Computed values

DFT (PBEsol) gives the (10-10) face of HfN (P6<sub>3</sub>/mmc) (13.6 Å film) an electron work function of 3.79 eV. Experiment gives HfN (Fm-3m) a work function of 3.7 eV.
rev-vdW-DF2 gives a (100) film of TaWGe2Si2 (about 8 Å thick (on the ordered crystal's own axes), with C for the outermost Ge) an electron work function of 4.76 eV.
DFT (PBEsol) predicts that the (0001) face of LiZn<sub>3</sub> (P6<sub>3</sub>/mmc) (8.7 Å film) has an electron work function of 4.18 eV.
r²SCAN+rVV10 gives a (010)-oriented film of AgAl<sub>3</sub> (about 12 Å thick ({110} on the underlying cubic axes), with Co for the outermost Ag) an electron work function of 4.35 eV.
DFT (PBEsol) predicts that the (10-10) surface of δ′-NbN (P63/mmc) (5.1 Å film) has an electron work function of 3.63 eV. Experiment gives NbN (phase not stated) a work function of 3.92 eV.
DFT (PBE) gives the (001) face of Ti<sub>4</sub>NbN<sub>5</sub> (Immm) (7.6 Å film) an electron work function of 3.09 eV.
DFT (PBE) predicts that the (100) face of PdNiGe<sub>2</sub> (Pmn2<sub>1</sub>) (14.3 Å film) has an electron work function of 4.53 eV.
DFT (PBEsol) predicts that the (10-10) face of CuO (P6<sub>3</sub>mc) (8.0 Å film) has an electron work function of 5.81 eV. Experimentally, CuO (C2/c) has a work function of 5.34 eV (photoemission).
PBE+D3(BJ) gives a two-dimensional (2D) nanosheet of NbSe<sub>2</sub> (P6<sub>3</sub>/mmc) (2 layers) an electron work function of 5.56 eV. Experiment gives NbSe2 (P63/mmc) a work function of 5.9 eV.
DFT (r2SCAN) predicts that the (11-20) surface of Ge5Si2C3 (R3m) (5.2 Å film) has an electron work function of 4.75 eV.
DFT (PBEsol) gives the (11-20) surface of Co2Al (P-3m1) (4.0 Å film) an electron work function of 4.63 eV.
DFT (PBE) predicts that the (101) surface of gamma-TiAl (P4/mmm) (13.9 Å film) has an electron work function of 4.27 eV.
DFT (PBEsol) predicts that a two-dimensional (2D) nanosheet of ScNbS<sub>4</sub> (P2/m) (1 layer) has an electron work function of 6.11 eV.
DFT (r2SCAN) gives the (11-20) face of hcp Re (P6<sub>3</sub>/mmc) (5.5 Å film) an electron work function of 4.72 eV. In the lab, it shows a work function of 5.08 eV (single crystal, (11-20) face, clean surface, field emission).
DFT (PBEsol) predicts that a (100) film of TiSi (about 7 Å thick, with Hf for the outermost Ti) has an electron work function of 3.70 eV.
r²SCAN+rVV10 predicts that the (001) surface of ZrRuP (Pnma) (14.6 Å film) has an electron work function of 3.48 eV.